Crystal  Space group  Case  Functional  Remark  Result  measured
LaSi on InAlAs2(110)  -  -  r2SCAN  -  interface energy per unit area -0.529 J m⁻²  -
half-Heusler VFeSb(110) with a hexagonal TaS2(0001) overlayer  -  -  r²SCAN+rVV10  this method failed a lab check: work of separation  work of separation 1.59 J m⁻²  -
cubic DyH2(110)/cubic CdS(110) Schottky contact  -  -  r²SCAN+rVV10 with HSE06 band edges  this method failed a lab check: a barrier's change between two metals on one substrate; 4f levels left out  n-type barrier height 0.218 eV; p-type barrier height 1.89 eV  -
Al3FeTm2  P63/mmc  -  r2SCAN  -  energy liberated by reaction with solid Al 0.69 eV per Al atom; first-stage gravimetric Al uptake capacity 6.8 %  -
SiO2(110) (rutile structure)/Sb(0001) interface  -  -  r²SCAN+rVV10  this method failed a lab check: a work of adhesion's change between two substrates  work of separation 0.290 J m⁻²; adhesion work (no more than twice the surface energy of the metal) 0.295 J m⁻²; equilibrium contact angle 91.1 °  -
tetragonal Ta5Ge3(110) with a bcc Na(110) overlayer, lattice match 3  -  -  r²SCAN+rVV10  -  work of separation 1.44 J m⁻²; shortest film–substrate distance 2.86 Å; V_CPD -1.84 eV  -
rhombohedral B(10-11) with an orthorhombic CuTe(001) overlayer  -  -  r²SCAN+rVV10  -  shortest film–substrate distance 2.26 Å; potential step due to the interface dipole -0.495 eV  -
ordered Ba0.5Ca0.5I2  P2/c  -  r²SCAN+rVV10  -  net spin moment 0.00 Bohr magnetons per atom  -
cubic BaSnO3(110) covered by 2H-AgAlO2(10-10)  -  -  r²SCAN+rVV10 with HSE06 band edges  -  band offset VBM(AgAlO2) − VBM(BaSnO3) 1.91 eV; band offset CBM(AgAlO2) − CBM(BaSnO3) 2.21 eV  -
Cmcm ZrSi(010) on I41/amd NbBO4(110)  -  -  r²SCAN+rVV10 with HSE06 band edges  this method failed a lab check: a barrier's change between two metals on one substrate  n-type barrier height 0.499 eV; p-type barrier height 3.80 eV  -
cubic GaAs(100) covered by tetragonal PbTiO3(100), lattice match 2  -  -  r²SCAN+rVV10 with HSE06 band edges  -  band offset VBM(PbTiO3) − VBM(GaAs) -1.75 eV; band offset CBM(PbTiO3) − CBM(GaAs) -0.201 eV  -
P-3c1 Mg4Nb2O9(0001) on R-3m GeSb2Te4(0001)  -  -  r²SCAN+rVV10  -  work of separation 0.404 J m⁻²; shortest film–substrate distance 3.03 Å; potential step due to the interface dipole -0.171 eV  -
Fm-3m SrSe(100) on F-43m ZnSe(110)  -  -  r²SCAN+rVV10  -  work of separation 0.323 J m⁻²; shortest film–substrate distance 2.51 Å; potential step due to the interface dipole -1.28 eV  -
AuCaIn  Pnma  -  r2SCAN  -  V/N 23.9 Å^3/atom  volume 23.72 Å³/atom (diffraction)
orthorhombic ZnGeN2(010) covered by tetragonal SrMoO4(001)  -  -  r²SCAN+rVV10 with HSE06 band edges  -  band offset VBM(SrMoO4) − VBM(ZnGeN2) -1.78 eV; band offset CBM(SrMoO4) − CBM(ZnGeN2) 0.140 eV  -
orthorhombic FeAl6(001) with a bcc Li(110) overlayer, lattice match 2  -  -  r²SCAN+rVV10  -  work of separation 1.88 J m⁻²; shortest film–substrate distance 2.57 Å; V_CPD -1.16 eV  -
AlSb0.125As0.875/InAs heterojunction, (110) orientation, at the in-plane lattice constant of InP  -  -  HSE06 + spin-orbit coupling  -  band offset CBM(InAs) − CBM(AlAs0.875Sb0.125) -0.859 eV; band offset VBM(AlAs0.875Sb0.125) − VBM(InAs) -0.415 eV; calculated E_g(AlSb0.125As0.875) 1.65 eV; calculated E_g(InAs) 0.375 eV  -
Y5Hf3N8  R-3m  -  r2SCAN  -  V/N 13.3 Å^3/atom  -
HfSi2 on GaAs(001)  -  -  r²SCAN with HSE06 band edges  this method failed a lab check: a barrier's change between two contacts on one III–V crystal; this method failed a lab check: a barrier's change between two nitrides or other such compounds on Si or Ge  n-type barrier height 0.768 eV; p-type barrier height 0.458 eV  -
cubic GaAs(110) covered by rhombohedral RbLuSe2(11-20), lattice match 3  -  -  r²SCAN+rVV10 with HSE06 band edges  -  band offset VBM(RbLuSe2) − VBM(GaAs) -0.702 eV; band offset CBM(RbLuSe2) − CBM(GaAs) 0.647 eV  -
cubic Si(110) covered by half-Heusler YPtSb(110)  -  -  r²SCAN+rVV10 with HSE06 band edges  -  band offset VBM(YPtSb) − VBM(Si) 0.569 eV; band offset CBM(YPtSb) − CBM(Si) 0.0961 eV  -
tetragonal CuGaS2(101) with a monoclinic XeF4(10-2) overlayer  -  -  r²SCAN+rVV10  -  work of separation 1.43 J m⁻²; shortest film–substrate distance 1.85 Å; potential step due to the interface dipole 3.15 eV  -
trigonal BaMg2P2(10-11) with a rhombohedral Ag3AsSe3(11-20) overlayer  -  -  r²SCAN+rVV10  -  work of separation 0.857 J m⁻²; shortest film–substrate distance 2.43 Å; potential step due to the interface dipole 1.50 eV  -
TiW7  P4/mmm  (312) surface plane  r2SCAN  -  surface energy 3.66 J m⁻²  -
Ibam Na3AgO2(001) on I-4 Cu2ZnSnS4(100)  -  -  r²SCAN+rVV10  -  shortest film–substrate distance 2.70 Å  -
orthorhombic TlF(001) with a cubic Sc3InN(111) overlayer  -  -  r²SCAN+rVV10  this method failed a lab check: work of separation  work of separation 1.35 J m⁻²  -
tetragonal CuGaS2(110) covered by monoclinic Cu2GeS3(010)  -  -  r²SCAN+rVV10 with HSE06 band edges  -  band offset VBM(Cu2GeS3) − VBM(CuGaS2) 0.588 eV; band offset CBM(Cu2GeS3) − CBM(CuGaS2) -0.366 eV  -
cubic V3Ge(111) with a trigonal SiTe2(0001) overlayer  -  -  r²SCAN+rVV10  -  work of separation 3.08 J m⁻²; shortest film–substrate distance 2.67 Å; V_CPD 1.30 eV  -
orthorhombic BaSiO3(001) with a trigonal Sb2Te(0001) overlayer  -  -  r²SCAN+rVV10  this method failed a lab check: work of separation  work of separation 0.273 J m⁻²  -
Bi(0001)/WS2 monolayer junction  -  -  r²SCAN+rVV10 with HSE06 band edges  this method failed a lab check: a barrier's change between two contacts, against spectra  n-type barrier height 0.352 eV; p-type barrier height 1.71 eV  -
Cu on a ZnSe(001) substrate  -  -  r2SCAN  -  interface energy per unit area 1.17 J m⁻²  -
AlAs0.0625P0.375Sb0.5625/InP on In0.5Al0.5As(001)  -  -  HSE06 + spin-orbit coupling  -  band offset CBM(InP) − CBM(AlAs0.0625P0.375Sb0.5625) -0.430 eV; band offset VBM(AlAs0.0625P0.375Sb0.5625) − VBM(InP) 0.408 eV; calculated E_g(AlAs0.0625P0.375Sb0.5625) 1.41 eV; calculated E_g(InP) 1.39 eV  -